Computed values

We ran BLYP on Tl-2212 (Tl₂Ba₂CaCu₂O₈) and found that its formation energy is -1.57 eV/atom. When hexagonal LuMnO₃ (P6₃cm) is calculated with PBE0, the spin moment of Mn is 3.23 μB. Experiment gives it an ordered moment of 3.3 μB (for Mn, 10 K, neutron powder diffraction). We ran r2SCAN on ulexite (NaCaB₅O₆(OH)₆·5H₂O) and found that its formation energy is -1.73 eV/atom. We ran B3LYP on m-LaVO₄ and found that its lattice constant a is 6.800 Å, its lattice constant b is 7.358 Å, its lattice constant c is 8.487 Å and its cell angle β is 125.67 degrees. Experiment gives it b = 7.276, c = 6.717 Å (monoclinic monazite, 300 K, P21/n setting, powder XRD, on the paper's own axes). We ran BEEF-vdW on tetragonal BaMn₂P₂ (I4/mmm) and found that its elastic constant C33 is 83.8 GPa, its elastic constant C44 is 29.7 GPa and its elastic constant C66 is 42.1 GPa. When Ni2HfGa (Fm-3m) is calculated with r2SCANh, the net magnetic moment is 0.12 μB/atom. When iseite (Mn₂Mo₃O₈) is calculated with r2SCAN, the lattice constant a is 5.783 Å and the lattice constant c is 10.233 Å. Experiment gives it a = 5.798, c = 10.271 Å (single crystal, 300 K, single-crystal X-ray diffraction). When RbOs₂O₆ beta-pyrochlore is calculated with HSE06+D3, the volume is 14.1 Å³/atom. When it is measured, the volume is 14.37 Å³/atom (300 K, diffraction). We ran optB86b-vdW on WB4 (P63/mmc) and found that its volume is 8.3 Å³/atom. We ran RPBE on rutile CrO₂ (P4₂/mnm) and found that its longitudinal speed of sound is 8.77 km/s, its transverse speed of sound is 4.91 km/s and its Debye temperature is 746 K. When monoclinic Ba₃Ta₂Se₉ (P2₁/c) is calculated with r2SCANh, the lattice constant a is 7.421 Å, the lattice constant b is 12.536 Å, the lattice constant c is 17.754 Å and the cell angle β is 97.24 degrees. Experiment gives it a = 7.358, b = 12.374, c = 17.593 Å (monoclinic Ba3TM2Se9 type, 273 K, single-crystal XRD, on the paper's own axes). We ran r2SCAN0 on calcite-type FeBO₃ and found that its calculated band gap is 5.19 eV. We ran r2SCAN+D4 on tetragonal Ba₂TbNbO₆ (I4/m) and found that its volume is 15.1 Å³/atom. Experiment gives Ba2TbNbO6 (I4/m) a volume of 15.19 Å³/atom (diffraction). When half-Heusler LiCdP (on the r2SCAN structure) is calculated with QSGW with the vertex, the calculated least direct gap is 1.49 eV. Experiment gives it a band gap of 1.3 eV (half-Heusler). When orthorhombic SiP (on the r2SCAN+rVV10 structure) is calculated with DD-RSH-CAM, the calculated least direct gap is 2.08 eV. Measurements on it find a band gap of 1.71 eV. When orthorhombic Cs₂CdGe₃Se₈ (P2₁2₁2₁) is calculated with HSE06, the calculated band gap is 2.65 eV. Experiment gives it a band gap of 2.49 eV (orthorhombic). We ran B3LYP on rock-salt RbCl (Fm-3m) and found that its highest phonon at Γ with LO-TO splitting is 162 cm⁻¹ and its LO phonon at Γ is 162 cm⁻¹. Experimentally, it has a zone-centre LO phonon of 173 cm⁻¹ (NaCl structure, 80 K, inelastic neutron scattering). When olivine-type BeAl₂O₄ is calculated with vdW-DF2, the bulk modulus is 203 GPa. As measured, it has a bulk modulus of 242 GPa (chrysoberyl, single crystal, isothermal, pressure derivative assumed 4, static compression). We ran PBE0 on B11 TiAu (P4/nmm) and found that its volume is 16.7 Å³/atom. Experiment gives TiAu (Pm-3m) a volume of 17.23 Å³/atom (diffraction). When orthorhombic La₄Ni₃O₁₀ (Cmce) is calculated with HSE06, the spin moment of Ni is 1.47 μB. We ran r2SCAN+rVV10 with independent particles and G0W0's gap, at long wavelengths on rock-salt KCl (Fm-3m) (on the r2SCAN+rVV10 structure) and found that its refractive index is 1.48 and its birefringence is 0.000. Experimentally, KCl (Fm-3m) has a refractive index of 1.4904 (sylvine, at 589.3 nm, 298 K). When tetragonal PdSe (P4₂/mbc) (on the r2SCAN structure) is calculated with mTASK, the calculated least direct gap is 0.65 eV. We ran AM05 on alpha-CsCl (Pm-3m) and found that its volume is 35.9 Å³/atom. In the lab, it shows a volume of 34.84 Å³/atom (diffraction). When cubic AlSb is calculated with B3LYP (remark: without LO-TO splitting), the highest zone-center phonon frequency is 307 cm-1. As measured, AlSb (F-43m) has a highest zone-centre phonon of 319 cm⁻¹ (infrared reststrahlen reflectivity).